formula; symmetry; method; B0 [GPa]; experiment
SrGe(PO4)2; C2/m; r²SCAN+rVV10; 91; -
CsAgSn3; I4mm; r²SCAN+rVV10; 40; -
Ti5NbC3; C2/m; r²SCAN; 154; -
Hf2Al3; Fdd2; PBEsol; 120; -
Gd5MgAl4; P4/mmm; r²SCAN; 56; -
TiWCu; P4/nmm; r²SCAN; 194; -
SrMg4In8; I4/mmm; r²SCAN; 42; -
Ca2GaPN4; I-4; r²SCAN; 135; -
Li2CaSiO4; I-42m; r²SCAN; 103; -
ZrSiS; P4/nmm; r²SCAN; 133; bulk modulus = 141 GPa (tetragonal PbFCl-type, high-pressure synchrotron XRD)
C6O2N4F6; P21/c; r²SCAN+rVV10; 13; -
ZnP; Pbca; r²SCAN+rVV10; 89; -
ThHg3; P6_3/mmc; r²SCAN; 82; -
triclinic Ag2Mo2O7; -; r²SCAN; 62; -
Mn3Co20B6; Fm-3m; r²SCAN; 201; -
Sc5Sn3; P63/mcm; r²SCAN; 77; -
Y2Mo3O12; C2/c; r²SCAN; 79; -
SrCaSiO4; Pnma; r²SCAN; 88; -
Y2Ir5B4; Fmmm; r²SCAN; 232; -
Sr10Fe10O27; Pmm2; r²SCAN; 145; -
TaPd5Au2; I4/mmm; r²SCAN; 185; -
Li2MgGe; F-43m; r²SCAN+rVV10; 45; -
Li4NiFe3(PO4)4; Pm; r²SCAN+U; 102; -
Mn7AuN2; P4/mmm; r²SCAN; 138; -
IrCu3; Pnma; r²SCAN; 203; -
Ca2FeNi16; R3m; r²SCAN; 152; -
CaLaScSi2; P4/mbm; r²SCAN; 64; -
SrAg2GeS4; I222; r²SCAN; 48; -
FeIn8V7O32; Fmm2; r²SCAN; 87; -
SiSeS; P2_1/c; r²SCAN+D4; 16; -
Hf4C3Sb; P63/mmc; r²SCAN+rVV10; 193; -
scheelite-type HfGeO4; -; r²SCAN+rVV10; 244; bulk modulus = 242 GPa (high-pressure angle-dispersive powder X-ray diffraction)